First-principles data

Task: estimate the LDA result for cubic AlP (uniaxially strained by -1.5% along [110]) (remark: without LO-TO splitting).
Answer: highest zone-center phonon 450 cm⁻¹
When unstrained AlP (F-43m) is measured, the zone-centre TO phonon is 13.2 THz.

Task: estimate the SevenNet-0 (machine-learned potential) result for monoclinic Na$_{4}$AuCuP$_{2}$ (C2/m) (remark: without LO-TO splitting).
Answer: highest zone-center phonon 367 cm⁻¹

Task: estimate the PBEsol result for K2PdBr4 (P4/mmm) (remark: without LO-TO splitting).
Answer: highest zone-center phonon 258 cm⁻¹
In the lab, K2PdBr4 (P4/mmm) shows a highest zone-centre phonon of 260 cm⁻¹ (vibrational spectroscopy).

Task: estimate the MACE-MPA-0 (machine-learned potential) result for a nanosheet of GaSe (-3% in-plane uniaxial strain perpendicular to the shortest lattice vector) (remark: without LO-TO splitting).
Answer: highest zone-center phonon 285 cm⁻¹

Q: What does PBEsol give for trigonal SiGe (P$\bar{3}$m1) ((0001)-plane biaxial strain: -1.2%) (remark: without LO-TO splitting)?
A: The highest zone-center phonon is 486 cm⁻¹.
In the lab, Si0.5Ge0.5 (diamond-type random alloy, Fd-3m) shows a highest zone-centre phonon of 490 cm⁻¹ (film, 300 K, Raman scattering).

Q: What does PBE give for TiSi3C4 (P3m1) (remark: without LO-TO splitting)?
A: The highest zone-center phonon is 840 cm⁻¹.

Q: What does PBEsol give for hcp Sc (P6$_{3}$/mmc) (remark: without LO-TO splitting)?
A: The highest zone-center phonon is 235 cm⁻¹.
Measurements on it find a highest zone-centre phonon of 230.5 cm⁻¹ (inelastic neutron scattering).

Q: What does PBE+U give for trigonal MgZnO$_{2}$ (P3m1) (remark: without LO-TO splitting)?
A: The highest zone-center phonon is 527 cm⁻¹.

Q: What does PBEsol give for cubic Al$_{4}$AsP$_{3}$ (P$\bar{4}$3m) (remark: without LO-TO splitting)?
A: The highest zone-center phonon is 423 cm⁻¹.

Task: estimate the PBEsol result for cubic Al$_{3}$InP$_{4}$ (P$\bar{4}$3m) (remark: without LO-TO splitting).
Answer: highest zone-center phonon 423 cm⁻¹

Task: estimate the PET-OMat-S (machine-learned potential) result for YAs (Fm-3m) (on the lattice of YSb) (remark: without LO-TO splitting).
Answer: highest zone-center phonon 99 cm⁻¹

Task: estimate the r2SCAN result for Ag2PdO2 (Immm) (remark: without LO-TO splitting).
Answer: highest zone-center phonon 474 cm⁻¹

Task: estimate the MACE-MPA-0 (machine-learned potential) result for Nb$_{2}$CAs MAX phase (P6$_{3}$/mmc) (remark: without LO-TO splitting).
Answer: highest zone-center phonon 506 cm⁻¹

Q: What does SevenNet-l3i5 (machine-learned potential) give for monoclinic Ni$_{7}$AuIn$_{4}$ (P2/m) (remark: without LO-TO splitting)?
A: The highest zone-center phonon is 224 cm⁻¹.

Q: What does PET-OMAD-S (machine-learned potential) give for monoclinic GeSn$_{2}$C$_{3}$ (C2/m) (remark: without LO-TO splitting)?
A: The highest zone-center phonon is 1322 cm⁻¹.

Q: What does LDA give for a nanosheet of ZrSnSe$_{3}$Te (remark: without LO-TO splitting)?
A: The highest zone-center phonon is 253 cm⁻¹.

Q: What does MACE-MPA-0 (machine-learned potential) give for murdochite-type Mg$_{6}$MnO$_{8}$ (remark: without LO-TO splitting)?
A: The highest zone-center phonon is 574 cm⁻¹.

Q: What does LDA give for hexagonal MoSSe (P$\bar{6}$m2) (uniaxially strained by -2.4% along [1$\bar{1}$00]) (remark: without LO-TO splitting)?
A: The highest zone-center phonon is 468 cm⁻¹.
As measured, MoSSe (Janus 2H-type monolayer, P3m1) has a highest zone-centre phonon of 441 cm⁻¹ (monolayer, 298 K, Raman).

Q: What does MACE-MPA-0 (machine-learned potential) give for L12 NbRu$_{3}$ (Pm$\bar{3}$m) (at p = 2.5 GPa) (remark: without LO-TO splitting)?
A: The highest zone-center phonon is 165 cm⁻¹.

Q: What does PBEsol give for theta-TaN ((0001)-plane biaxial strain: -1%) (remark: without LO-TO splitting)?
A: The highest zone-center phonon is 569 cm⁻¹.

Q: What does PET-OMat-S (machine-learned potential) give for β-Sn$_{3}$N$_{4}$ (remark: without LO-TO splitting)?
A: The highest zone-center phonon is 735 cm⁻¹.

Q: What does MACE-MPA-0 (machine-learned potential) give for trigonal Cd$_{2}$AsCl (P3m1) (uniaxially strained by +1% along [0001]) (remark: doubtful: it relaxed to a cell whose proportions differ from the given one's by over 8%; without LO-TO splitting)?
A: The highest zone-center phonon is 207 cm⁻¹.

Task: estimate the PBEsol result for TiRuIrAl (P4mm) (remark: without LO-TO splitting).
Answer: highest zone-center phonon 416 cm⁻¹

Q: What does SevenNet-0 (machine-learned potential) give for Mg2HfTiO6 (Fm-3m) (remark: without LO-TO splitting)?
A: The highest zone-center phonon is 946 cm⁻¹.